{"compound": "orthorhombic MoPt₂Si₃", "space_group": "#26", "method": "r2SCAN+rVV10", "N(E) within ~0.4 eV of E_F [states/eV per atom]": 0.197}
{"compound": "orthorhombic GdScO₃", "space_group": "#62", "system": "biaxially strained by +1% in the (001) plane", "measured": "unstrained GdScO3 (Pnma): volume = 12.47 Å³/atom (diffraction)", "method": "DFT-PBE", "V/N [Å³ per atom]": 13}
{"compound": "tetragonal Cs₂K₃NaO₂Te", "space_group": "#115", "method": "DFT-PBEsol", "remark": "doubtful: the gap is so narrow that the bands may be inverted", "hole effective mass (harmonic mean over directions) [m_e]": 0.952}
{"compound": "monoclinic GeSi₂N₄", "space_group": "#6", "system": "-3% [001] uniaxial strain", "method": "GFN1-xTB (tight binding)", "calculated E_g (direct) [eV]": 4.198}
{"compound": "rhombohedral NbTaC₂", "space_group": "#166", "system": "using the NbVC₂ cell parameters", "method": "DFT-PBE", "N(E) within ~0.2 eV of E_F [states/eV per atom]": 0.311, "average electron speed at the Fermi level [10⁵ m/s]": 7.963}
{"compound": "orthorhombic Al₄As₃Sb", "space_group": "#38", "method": "HSEsol", "calculated E_g (direct) [eV]": 1.443}
{"compound": "L12 FeNi3", "space_group": "Pm-3m", "system": "+1.5% uniaxial strain along [001]", "measured": "unstrained FeNi3 (Pm-3m): volume = 11.14 Å³/atom (diffraction)", "method": "SevenNet-0 (machine-learned potential)", "V/N [Å³ per atom]": 11}
{"compound": "tetragonal NaAgHgO₂", "space_group": "#107", "system": "under 7.5 GPa pressure", "method": "DFT-PBE", "N(E) within ~0.2 eV of E_F [states/eV per atom]": 0.122}
{"compound": "orthorhombic CdHgZnSe₃", "space_group": "#21", "method": "PET-OMat-S (machine-learned potential)", "G_VRH [GPa]": 18.20, "Young's modulus (Voigt–Reuss–Hill average) [GPa]": 48.34, "maximum zone-centre phonon frequency ω_max of the modelled cell [1/cm]": 192.9, "energy relative to the Imm2 ordering [meV atom⁻¹]": 0.003, "Voigt-Reuss-Hill Poisson ratio ν_VRH": 0.328, "aggregate compressional wave velocity V_P [km/s]": 3.417}
{"compound": "orthorhombic CuGaSeTe", "space_group": "#24", "system": "ε_biax = +3% in the (001) plane, all other strains zero", "method": "DFT (LDA)", "energy difference ΔE with respect to the unstrained lattice [meV atom⁻¹]": 18.20, "average in-plane stress (tensile positive) [GPa]": 3.886}
{"compound": "ZrTi2NbSi8", "space_group": "Pm", "system": "-2% uniaxial strain along [100]", "method": "DFT-r2SCAN", "N(E) within ~0.4 eV of E_F [states/eV per atom]": 0.317, "energy difference ΔE with respect to the unstrained lattice [meV atom⁻¹]": 4.209, "uniaxial stress (tension positive) [GPa]": -4.535}
{"compound": "rhombohedral Cs₃RbClI₃", "space_group": "#166", "method": "DFT-PBEsol", "cell length a [angstrom]": 12.35, "c-axis lattice parameter [angstrom]": 7.688, "ρ [g/cc]": 4.420, "mean nearest-neighbour (NN) spacing [angstrom]": 3.787, "min. Cl–1NN distance [angstrom]": 3.787, "maximum first-shell bond length around chlorine [angstrom]": 3.844}
{"compound": "SnSiO4", "space_group": "Cmmm", "system": "+1.5% biaxial strain in the (010) plane", "method": "DFT-PBEsol", "hole effective mass (harmonic mean over directions) [m_e]": 1.349}
{"compound": "monoclinic Lu₂HfSiO₇", "space_group": "#8", "method": "RPBE", "electron band mass [m_e]": 0.46}
{"compound": "trigonal BaSb₂O₆", "space_group": "#162", "system": "biaxially strained by -2.4% in the (112̄0) plane", "method": "DFT-PBEsol", "remark": "without LO-TO splitting", "ω_max(Γ) [1/cm]": 660}
{"compound": "orthorhombic BaSrTi₂O₆", "space_group": "#44", "system": "biaxially strained by -0.75% in the (001) plane", "method": "rigid-ion Morse (force field)", "remark": "doubtful", "V/N [Å³ per atom]": 12}